First-principles data

Compound; Symmetry; Method; Cell volume per atom [Å^3/atom]; experimental value
CuAl; No. 187; PBE; 13.7; CuAl (C2/m): volume = 14.03 Å³/atom (diffraction)